PBE gives skutterudite LaRu$_4$P$_{12}$ a mean density of states in a window of roughly ±0.4 eV centred on E$_F$ of 0.181 states/eV per atom.

MACE-MPA-0 (machine-learned potential) predicts that Hf3NbC4 [Pm-3m] has a wavenumber of the lowest-lying optical phonon at the Brillouin zone centre (negative if imaginary) of 146.2 1/cm.

rigid-ion Morse (force field) gives Ba2ZrSnO6 [P4/mmm] (+1% biaxial strain in the (001) plane, other dimensions held) a wavenumber of the lowest-lying optical phonon at the Brillouin zone centre (negative if imaginary) of 93.16 1/cm.

r²SCAN+rVV10 predicts that beta-diplatinum silicide (ε_[0001] = +3.6%, uniaxial) has a computed E$_g$ of 0.00 eV.

PBEsol gives orthorhombic FeCoNi [Amm2] ((001) plane strained biaxially by +3%) a longest center-to-vertex distance in the Ni coordination polyhedron of 2.543 Å and a strain perpendicular to the (001) plane of -2.522 %.

r²SCAN+rVV10 gives C11b Zr$_2$Pd a bulk modulus K of 134 GPa.

MACE-MPA-0 (machine-learned potential) gives monoclinic ZrNb$_3$C$_2$N$_2$ [Pm] a V/N of 11.7 Å³/atom.

PBEsol gives monoclinic TiWGe$_2$Si$_2$ [C2] a mean density of states in a window of roughly ±0.2 eV centred on E$_F$ of 0.417 states/eV per atom.

rVV10 gives monoclinic chromium dibromide [C2/m] (at a pressure of 3 GPa) (remark: not the ground state) a highest spin magnetic moment among all atomic sites of 3.462 μB.

PBE0 predicts that tetragonal Zn$_2$TeS [P$\bar{4}$m2] has a computed direct band gap of 2.502 eV.

PBEsol gives monoclinic Ir$_2$PtNiSi$_4$ [Pm] ((100) plane strained biaxially by +1.2%) a V/N of 14.1 Å³/atom.

PBEsol predicts that rhombohedral Al$_3$B$_2$As$_5$ [R3m] has a ΔE$_f$ of -0.07 eV per atom.

vdW-DF-cx predicts that tetragonal FePdNiPt [P4/mmm] ((001) plane strained biaxially by +2.4%) has a mean density of states in a window of roughly ±0.2 eV centred on E$_F$ of 0.920 states/eV per atom, an electron spin polarization in an energy window around E$_F$ of -55.65 % and a highest spin magnetic moment among all atomic sites of 3.063 μB.

PBE predicts that monoclinic Ga$_3$Al$_3$N$_4$As$_2$ [Cm] has a V/N of 14.6 Å³/atom.

PBE+D3(BJ) gives zinc-blende BP [F-43m] (-0.5% uniaxial strain along [111]) a wavenumber of the lowest-lying optical phonon at the Brillouin zone centre (negative if imaginary) of 822.7 1/cm and an average high-frequency dielectric constant of 9.181. When unstrained BP (zinc-blende, F-43m) is measured, the electronic permittivity is 8.2.

LDA gives a sheet of PtSSe (remark: doubtful) a work function φ of 4.92 eV.

SevenNet-l3i5 (machine-learned potential) gives orthorhombic Pb$_3$HfTi$_2$O$_9$ [Pmm2] a wavenumber of the lowest-lying optical phonon at the Brillouin zone centre (negative if imaginary) of 39.28 1/cm.

MS2 predicts that monoclinic HfZr$_2$SiO$_8$ [C2/m] (ε_[100] = -1%, uniaxial) has a V/N of 11.3 Å³/atom.

LDA predicts that Cr2Se3 [R-3] (+2.25% uniaxial strain along [0001], other dimensions held) has a mean density of states in a window of roughly ±0.2 eV centred on E$_F$ of 0.190 states/eV per atom and a highest spin magnetic moment among all atomic sites of 2.984 μB. Measurements on unstrained Cr2Se3 (R-3) find an ordered moment of 2.6 μB (for Cr, 6.5 K, quoted from the magnetic structure study of Adachi et al.).

LDA predicts that rhombohedral Hf$_2$Si$_3$C$_3$Sn$_2$ [R3m] (keeping the Ge$_2$Si$_3$C$_3$Sn$_2$ lattice) has a mean density of states in a window of roughly ±0.2 eV centred on E$_F$ of 0.273 states/eV per atom.

r²SCAN predicts that ZnSc2GeO6 [P-6m2] has a density of 4.732 g cm⁻³, a mean nearest-neighbour (NN) spacing of 1.926 Å, a lattice parameter a of 3.367 Å, a lattice parameter c of 11.58 Å and a mean Sc-site bond distance (CN = 6) of 2.179 Å.

PBEsol predicts that monoclinic PdCo$_5$Al$_6$ [C2/m] has a mean density of states in a window of roughly ±0.4 eV centred on E$_F$ of 0.515 states/eV per atom, an electron spin polarization in an energy window around E$_F$ of 14.91 % and a highest spin magnetic moment among all atomic sites of 0.253 μB.

MACE-MPA-0 (machine-learned potential) predicts that orthorhombic Sr$_3$LaTaAl$_3$O$_{12}$ [Amm2] has a ΔE$_f$ of -3.16 eV per atom.

PBEsol gives a two-dimensional structure of MoSeTe a valence band maximum below the vacuum level of 5.04 eV.

PET-OMat-S (machine-learned potential) predicts that Cd2SSe [P-4m2] (+4.5% biaxial strain in the (001) plane) has a wavenumber of the lowest-lying optical phonon at the Brillouin zone centre (negative if imaginary) of 51.59 1/cm.

HSE06 predicts that Mn2ZrTiO6 [R3] (remark: not the ground state) has a highest spin magnetic moment among all atomic sites of 4.550 μB.

EAM (force field) predicts that tetragonal Fe$_2$Ni$_3$Ag$_3$ [P4mm] (remark: doubtful: it relaxed to a cell whose proportions differ from the given one's by over 8%; without LO-TO splitting) has a maximum zone-center phonon frequency (no LO-TO splitting) of 254 1/cm.

vdW-DF-C09 predicts that Cs2ScAgCl6 [P4/mmm] (P4/mmm order with 67% unlike pairs) has a V/N of 27.0 Å³/atom.

LDA predicts that monoclinic Mo$_4$Te$_7$S [Cm] (+3% biaxial (001) strain at constant perpendicular cell length) has a computed E$_g$ of 0.50 eV.

LDA gives trigonal SnPb$_2$SeTe$_2$ [P$\bar{3}$m1] a V/N of 30.2 Å³/atom.

r²SCAN gives hexagonal CrMoN$_2$ [P6$_3$/mmc] (remark: doubtful) a mean density of states in a window of roughly ±0.2 eV centred on E$_F$ of 0.577 states/eV per atom.

PBE gives cubic BaCaYBiO$_6$ [F$\bar{4}$3m] a ΔE$_f$ of -2.31 eV per atom.